Calculated properties

Within HSE06 with spin-orbit coupling, monoclinic ordered Sr1.5Ca0.5NCl (Cm) is found to have a CBM spin splitting (HSE06) of 0.000 meV, a bandgap calculated using HSE06 with SOC of 2.97 eV, a VB-edge spin splitting Δ_v from HSE06 of 3 meV, a HSE06 k-linear spin-splitting coefficient at the VBM of 0.03 eV Å, a linear-in-k spin-splitting parameter of the conduction band edge from HSE06 of 0.00 eV Å and a HSE06 lowest direct band gap minus fundamental band gap, both including spin–orbit coupling of 0.01 eV.
As measured, CdP2 (P43212) has a band gap of 2.02 eV (single crystal, 293 K). beta-CdP2 (P43212) was studied in HSE06 with spin-orbit coupling, where its CBM spin splitting (HSE06) equals 2 meV, its bandgap calculated using HSE06 with SOC equals 2.12 eV, its VB-edge spin splitting Δ_v from HSE06 equals 27 meV, its HSE06 lowest direct band gap minus fundamental band gap, both including spin–orbit coupling equals 0.19 eV and its valley splitting at the valence band maximum (HSE06) equals 27 meV.
Within HSE06 with spin-orbit coupling, orthorhombic SiNCl (Pca21) is found to have a CBM spin splitting (HSE06) of 0.000 meV, a bandgap calculated using HSE06 with SOC of 6.88 eV, a proportion of spin along one axis at the top of the valence band (HSE06 functional) of 100 %, a VB-edge spin splitting Δ_v from HSE06 of 12 meV, a HSE06 k-linear spin-splitting coefficient at the VBM of 0.11 eV Å and a linear-in-k spin-splitting parameter of the conduction band edge from HSE06 of 0.00 eV Å.
Experimentally, ZnGeN2 (Pna21) has a band gap of 3.2 eV. orthorhombic zinc germanium dinitride was studied in HSE06 with spin-orbit coupling, where its CBM spin splitting (HSE06) equals 0.000 meV, its bandgap calculated using HSE06 with SOC equals 3.27 eV, its VB-edge spin splitting Δ_v from HSE06 equals 0.000 meV, its HSE06 k-linear spin-splitting coefficient at the VBM equals 0.02 eV Å, its linear-in-k spin-splitting parameter of the conduction band edge from HSE06 equals 0.01 eV Å and its HSE06 lowest direct band gap minus fundamental band gap, both including spin–orbit coupling equals 0.00 eV.
SrIr2P2 (P3221) was studied in HSE06 with spin-orbit coupling, where its CBM spin splitting (HSE06) equals 140 meV, its bandgap calculated using HSE06 with SOC equals 0.52 eV, its VB-edge spin splitting Δ_v from HSE06 equals 76 meV, its HSE06 lowest direct band gap minus fundamental band gap, both including spin–orbit coupling equals 0.02 eV and its valley splitting at the valence band maximum (HSE06) equals 76 meV.
trigonal NaFeAlH6 (P312) was studied in HSE06 with spin-orbit coupling, where its CBM spin splitting (HSE06) equals 39 meV, its bandgap calculated using HSE06 with SOC equals 3.43 eV, its VB-edge spin splitting Δ_v from HSE06 equals 106 meV, its HSE06 lowest direct band gap minus fundamental band gap, both including spin–orbit coupling equals 0.00 eV and its valley splitting at the valence band maximum (HSE06) equals 106 meV.
AlSiCN (Pmn21) was studied in HSE06 with spin-orbit coupling, where its CBM spin splitting (HSE06) equals 2 meV, its bandgap calculated using HSE06 with SOC equals 3.99 eV, its VB-edge spin splitting Δ_v from HSE06 equals 0.000 meV, its HSE06 k-linear spin-splitting coefficient at the VBM equals 0.00 eV Å, its HSE06 lowest direct band gap minus fundamental band gap, both including spin–orbit coupling equals 0.75 eV and its valley splitting at the valence band maximum (HSE06) equals 0.000 meV.
Within HSE06 with spin-orbit coupling, monoclinic N2O4 (P21/c) is found to have a CBM spin splitting (HSE06) of 0.000 meV, a bandgap calculated using HSE06 with SOC of 4.17 eV, a VB-edge spin splitting Δ_v from HSE06 of 0.000 meV, a HSE06 k-linear spin-splitting coefficient at the VBM of 0.00 eV Å, a linear-in-k spin-splitting parameter of the conduction band edge from HSE06 of 0.00 eV Å and a HSE06 lowest direct band gap minus fundamental band gap, both including spin–orbit coupling of 0.06 eV.
As measured, Ga2AlN3 (alloy, P63mc) has a band gap of 4.09 eV (film, photoluminescence peak). Within HSE06 with spin-orbit coupling, orthorhombic Ga2AlN3 (Cmc21) is found to have a CBM spin splitting (HSE06) of 0.000 meV, a bandgap calculated using HSE06 with SOC of 4.04 eV, a proportion of spin along one axis at the top of the valence band (HSE06 functional) of 70 %, a VB-edge spin splitting Δ_v from HSE06 of 0.000 meV, a HSE06 k-linear spin-splitting coefficient at the VBM of 0.0889 eV Å and a linear-in-k spin-splitting parameter of the conduction band edge from HSE06 of 0.01 eV Å.
Measurements on LiGe2N3 (Cmc21) find a band gap of 4.16 eV. orthorhombic LiGe2N3 (Cmc21) was studied in HSE06 with spin-orbit coupling, where its CBM spin splitting (HSE06) equals 0.000 meV, its bandgap calculated using HSE06 with SOC equals 4.16 eV, its proportion of spin along one axis at the top of the valence band (HSE06 functional) equals 94 %, its VB-edge spin splitting Δ_v from HSE06 equals 3 meV, its HSE06 k-linear spin-splitting coefficient at the VBM equals 0.06 eV Å and its linear-in-k spin-splitting parameter of the conduction band edge from HSE06 equals 0.01 eV Å.
Within HSE06 with spin-orbit coupling, Ba3GaSbO7 (I4mm) is found to have a CBM spin splitting (HSE06) of 0.000 meV, a bandgap calculated using HSE06 with SOC of 2.89 eV, a VB-edge spin splitting Δ_v from HSE06 of 0.000 meV, a VBM Rashba splitting coefficient calculated with HSE06 of 0.00 eV Å, an α_R (CBM, HSE06) of 0.0333 eV Å and a HSE06 lowest direct band gap minus fundamental band gap, both including spin–orbit coupling of 0.34 eV.
orthorhombic KCu2NbS4 (Ama2) was studied in HSE06 with spin-orbit coupling, where its CBM spin splitting (HSE06) equals 0.000 meV, its bandgap calculated using HSE06 with SOC equals 2.73 eV, its VB-edge spin splitting Δ_v from HSE06 equals 0.000 meV, its HSE06 k-linear spin-splitting coefficient at the VBM equals 0.02 eV Å, its HSE06 lowest direct band gap minus fundamental band gap, both including spin–orbit coupling equals 0.03 eV and its valley splitting at the valence band maximum (HSE06) equals 0.000 meV.